When Fe5Pb (Cmmm, #65) is calculated with DFT-LDA, the calculated band gap is 0.00 eV.

We ran GGA-PBEsol on MnNi5Al (P4/mmm, #123) (remark: not the ground state) and found that its longitudinal wave speed cL in a polycrystal is 5.807 km/s, its polycrystalline transverse sound velocity is 2.940 km/s and its Debye temperature (elastic) is 431.5 K.

When SnPbSSe (P2/m, #10) is calculated with MACE-MPA-0 (machine-learned potential), the volume per atom is 27.7 Å3/atom.

When Ti2AuAg (Pmm2) is calculated with MACE-MPA-0 (machine-learned potential), the volume per atom is 17.1 Å3/atom.

We ran HSE06+D3 on thiourea phase I (CH4N2S) (at 4 GPa) and found that its maximum distance from N to its first-shell neighbors is 1.017 Å and its relative change in volume ΔV/V0 is -18.81 %.

When KInCl3 (R-3) is calculated with HSE, the calculated direct gap Eg,dir is 3.397 eV.

We ran TASK on lithium aluminum selenide (LiAlSe2) (I-42d, #122) (-2.4% uniaxial strain along [100]) (remark: doubtful) and found that its hole effective mass (harmonic mean over directions) is 0.725 m_0.

We ran BEEF-vdW on Ti2CrIr2CuGa2 (Fmm2, #42) (remark: doubtful: it includes the strain energy of another functional's geometry) and found that its E_f is -0.44 eV/atom.

We ran GGA-PBEsol on ilmenite CdSnO3 (R-3) and found that its density is 7.097 g/cm^3, its mean nearest-neighbor separation is 2.095 Å, its lattice parameter a is 5.493 Å, its c is 14.99 Å and its mean distance between the cadmium site and the 6 closest atoms is 2.344 Å. In experiments on CdSnO3 (R-3), a = 5.453, c = 14.96 Å. In experiments on CdSnO3 (perovskite type, Pnma), the density is 7.615 g/cm³ (X-ray cell volume).

We ran HSE on Zn2Sn2SiO8 (C2/m, #12) and found that its calculated band gap is 3.33 eV.

When KFeF6 (R-3, #148) is calculated with r²SCAN (remark: doubtful), the electron effective mass is 6.32 m_0.

We ran r2SCAN+rVV10 on CaIrNi (Imma, #74) and found that its volume per atom is 16.2 Å3/atom.

We ran rev-vdW-DF2 on PtMo2Se2Te4 (P-6m2, #187) (+2% biaxial strain in the (0001) plane) and found that its electronic DOS in a window of about ±0.2 eV centered on the Fermi energy is 0.394 states/eV per atom, its energy difference ΔE with respect to the unstrained lattice is 7.217 meV atom⁻¹ and its ⟨σ∥⟩ (tension positive) is 2.339 GPa.

We ran r2SCAN+D4 on Ag2Zn2AlGaSe6 (P1, #1) and found that its volume per atom is 23.8 Å3/atom.

We ran HSE06+D3 on Se2S (P2_1, #4) (remark: doubtful: it relaxed to a cell whose proportions differ from the given one's by over 8%) and found that its calculated band gap is 2.62 eV.

When yttrium borate (YBO3) (R-3c, #167) is calculated with SevenNet-l3i5 (machine-learned potential), the c44 is 54.60 GPa, the Poisson's ratio νH in the Hill approximation is 0.326, the longitudinal wave speed cL in a polycrystal is 7.190 km/s, the polycrystalline transverse sound velocity is 3.652 km/s and the Debye temperature (elastic) is 529.2 K.

When Sr2HFBr2 (P-4m2, #115) is calculated with HSE, the electron effective mass is 0.46 m_0.

When CrRh2S4 (Fd-3m, #227) is calculated with LDA (VWN), the electronic DOS in a window of about ±0.4 eV centered on the Fermi energy is 0.645 states/eV per atom and the maximum spin magnetic moment on a single atom is 2.837 Bohr magnetons.

We ran optB88-vdW on Ti2Cu3Al (Cmmm, #65) and found that its electronic DOS in a window of about ±0.2 eV centered on the Fermi energy is 0.745 states/eV per atom, its spin polarisation of the electronic states near the Fermi level is 5.34 % and its maximum spin magnetic moment on a single atom is 0.506 Bohr magnetons.

When C6H4BCl3N2Te (C2/m, #12) (on the lattice of C6H4BCl3N2Se) is calculated with HSE06+D3(BJ), the calculated band gap is 1.90 eV.

When SnAsSe2 (P2_1/m, #11) is calculated with GGA-PBEsol, the volume per atom is 24.4 Å3/atom.

When CaCrO2 (P4/mmm, #123) is calculated with r²SCAN (remark: not the ground state), the net magnetic moment μ is 0.81 μB/atom.

When FeGaAl (I4mm, #107) is calculated with r²SCAN, the E_f is -0.11 eV/atom.

When Co4Cu3 (I4/mmm) (on the lattice of Co4Pt3) is calculated with MACE-MPA-0 (machine-learned potential), the shear modulus (VRH average) is 44.80 GPa, the E_Hill is 112.0 GPa, the c11 is 128.8 GPa, the c12 is 27.85 GPa, the c13 is 62.72 GPa and the c33 is 109.1 GPa.